First-principles data

TPSSh run on monoclinic C6F6 (P21/c, #14) finished: calculated lowest direct bandgap = 4.497 eV
HISS run on monoclinic ordered Ta1.5Nb0.5Ru (C2/m, #12) finished: density of states N(E) averaged over approximately EF ± 0.4 eV = 0.512 states/eV per atom
r²SCAN run on cubic Zn6Fe (Fm-3m, #225), +1% biaxial strain in the (111) plane finished: total magnetic moment per atom = 0.21 μB per atom
GGA-PBEsol run on monoclinic ordered PbS0.25Se0.5Te0.25 (C2/m, #12), -1.5% biaxial strain in the (001) plane finished: energy difference ΔE with respect to the unstrained lattice = 4.104 meV per atom, mean in-plane stress σ∥ (positive = tensile) = -1.512 GPa
TPSS run on YRh6Ge4 (P-6m2) (remark: doubtful: it includes the strain energy of another functional's geometry) finished: ΔHf = -0.77 eV per atom
LDA run on hexagonal InCu2AgPd2 (P-6m2, #187), at 16 GPa finished: density of states N(E) averaged over approximately EF ± 0.2 eV = 0.339 states/eV per atom
GGA-PBEsol run on In2TiF6 (P-3m1) (remark: doubtful: the cell is unstable against strain in DFT) finished: elastic stiffness constant C11 = 26.94 GPa, elastic stiffness constant C12 = 34.61 GPa, elastic stiffness constant C13 = 16.28 GPa, elastic stiffness constant C33 = 35.83 GPa, elastic stiffness constant C44 = 11.48 GPa
r²SCAN run on tetragonal Ag4HfSc5 (P4/mmm, #123) finished: ΔHf = -0.21 eV per atom
HSE run on cubic Mo2Ta (Fd-3m, #227), on the lattice of TaCr2 finished: Poisson's ratio (Hill) = 0.437, longitudinal wave velocity of the polycrystalline aggregate = 6.521 km/s, vt (polycrystal) = 2.181 km/s, elastic-constant Debye temperature TD = 310.5 K
MACE-MPA-0 (machine-learned potential) run on tetragonal ordered Ge0.5Sn0.5S0.5Te0.5 (P4/mmm, #123), at 6 GPa finished: V/N = 24.2 Å^3/atom
rVV10 run on Zr2VW3 (P4/mmm) (remark: doubtful: it includes the strain energy of another functional's geometry) finished: ΔHf = 0.19 eV per atom
SevenNet-0 (machine-learned potential) run on rhombohedral Al2Co4FeCr (R-3m, #166) finished: K0 = 183 GPa
rigid-ion Morse (force field) run on tetragonal MgO (I4/m, #87) finished: V/N = 14.5 Å^3/atom; vs measured: MgO (Fm-3m): volume 9.34 Å³/atom (diffraction)
r²SCAN run on Pb3O4 (P42/mbc), +2% biaxial strain in the (100) plane (remark: doubtful) finished: hole effective mass mh* harmonically averaged over directions = 1.151 m0
vdW-DF3-opt2 run on Pd2AuIn4 (C2/m) finished: density of states N(E) averaged over approximately EF ± 0.2 eV = 0.407 states/eV per atom
HSE run on monoclinic LiGe2P3 (Cc, #9) finished: electron effective mass = 0.24 m0
HSE06+D3 run on hexagonal HgO, -1% uniaxial strain along [11-20] finished: calculated lowest direct bandgap = 2.797 eV, energy difference ΔE with respect to the unstrained lattice = 0.157 meV per atom, uniaxial normal stress (compression negative) = -0.338 GPa
r2SCAN+rVV10 run on cubic perovskite CdKF3 finished: median optical transition energy E_med = 14.23 eV
SevenNet-0 (machine-learned potential) run on Cd7MgSeTe7 (R3m) finished: K0 = 35 GPa
r2SCAN+rVV10 run on trigonal Zn7PbO8 (P3m1, #156) finished: calculated lowest direct bandgap = 2.399 eV
revTPSS run on LiZr2Mo (P4/mmm) (remark: doubtful: it relaxed to a cell whose proportions differ from the given one's by over 8%) finished: ΔHf = 0.12 eV per atom
SevenNet-l3i5 (machine-learned potential) run on monoclinic TaIrO4 (P2/c, #13) finished: V/N = 11.4 Å^3/atom
SevenNet-l3i5 (machine-learned potential) run on trigonal Zn3SrBa3H14 (P31m, #157) finished: lowest ω_opt(Γ) (< 0 if imaginary) = -226.9 cm⁻¹
GGA-PBEsol run on YSi3 (I4/mmm) finished: K0 = 98 GPa